Calculated properties

omega-FeCu₂Al₇ | DFT-PBEsol | electrical resistivity at 300 K 35 μΩ-cm
C2 Co1 Y1 (Amm2) | DFT-r2SCAN | electrical resistivity at 300 K 58 μΩ-cm
C1 O1 Zr4 (Pnc2) | DFT-r2SCAN | electrical resistivity at 300 K 150 μΩ-cm
As1 Sc4 Te3 (Cmmm) | DFT-r2SCAN | electrical resistivity at 300 K 45 μΩ-cm
NiPdP (P-62m) | DFT-r2SCAN | electrical resistivity at 300 K 42 μΩ-cm
FeNi3 (I4/mmm) | DFT-PBEsol | electrical resistivity at 300 K 2 μΩ-cm
YAu2 (I4/mmm) | DFT-r2SCAN | electrical resistivity at 300 K 11 μΩ-cm
Er2Mg2Ru (I4/mmm) | DFT-r2SCAN | electrical resistivity at 300 K 11 μΩ-cm
ordered Hf₀.₅Ti₀.₅B₂ (P6/mmm) | DFT-r2SCAN | electrical resistivity at 300 K 6 μΩ-cm
HoAu3Al7 (R-3c) | DFT-r2SCAN | electrical resistivity at 300 K 18 μΩ-cm
Co1 Nb1 Si1 (Pnma) | DFT-r2SCAN | electrical resistivity at 300 K 47 μΩ-cm
YNiAl4 (Cmcm) | DFT-r2SCAN | electrical resistivity at 300 K 18 μΩ-cm
YPt2In (P63/mmc) | DFT-r2SCAN | electrical resistivity at 300 K 23 μΩ-cm
C2 Ta1 Ti1 (P4/mmm) | PBEsol + SOC | electrical resistivity at 300 K 14 μΩ-cm
Bi1 Ni1 Se1 (P2₁3) | PBEsol + SOC | electrical resistivity at 300 K 45 μΩ-cm
C3 Ga1 Ti4 (P6₃/mmc) | DFT-r2SCAN | electrical resistivity at 300 K 19 μΩ-cm
B2 Pr1 Ru3 (P6/mmm) | DFT-r2SCAN | electrical resistivity at 300 K 35 μΩ-cm
Pd2 Si2 Th1 (I4/mmm) | PBEsol + SOC | electrical resistivity at 300 K 18 μΩ-cm
Hf3 Te2 (I4/mmm) | DFT-r2SCAN | electrical resistivity at 300 K 61 μΩ-cm
Cu1 Ho1 Sb2 (P4/nmm) | DFT-r2SCAN | electrical resistivity at 300 K 20 μΩ-cm
ordered SrSnAs₀.₅P₀.₅ (P4mm) | PBEsol + SOC | electrical resistivity at 300 K 39 μΩ-cm
S5 Sc6 Si1 (C2/m) | DFT-r2SCAN | electrical resistivity at 300 K 24 μΩ-cm
ErNiIn (P-62m) | DFT-r2SCAN | electrical resistivity at 300 K 44 μΩ-cm
Mn2 Pt1 Ti3 (P4/mmm) | PBEsol + SOC | electrical resistivity at 300 K 23 μΩ-cm
Pt2CuIn (P4/mmm) | DFT-r2SCAN | electrical resistivity at 300 K 7 μΩ-cm
Au1 Mg3 Pt2 (P4/mmm) | DFT-r2SCAN | electrical resistivity at 300 K 5 μΩ-cm
TaSiAs (P4/nmm) | DFT-r2SCAN | electrical resistivity at 300 K 42 μΩ-cm [experiment: TaSiAs (P4/nmm): resistivity = 154 μΩ cm (nanostructure, 255 nm, 300 K, four-terminal resistance)]
antiperovskite Y₃SnC | PBEsol + SOC | electrical resistivity at 300 K 29 μΩ-cm
Pd1 Ti4 Zn1 (P4/mmm) | DFT-r2SCAN | electrical resistivity at 300 K 37 μΩ-cm
Fe11 Si5 (Pm3̄m) | DFT-PBEsol | electrical resistivity at 300 K 54 μΩ-cm
ThCr2Si2-type TbIr₂Si₂ | DFT-r2SCAN | electrical resistivity at 300 K 19 μΩ-cm
Al1 Cu6 Ge1 (Pmm2) | DFT-r2SCAN | electrical resistivity at 300 K 6 μΩ-cm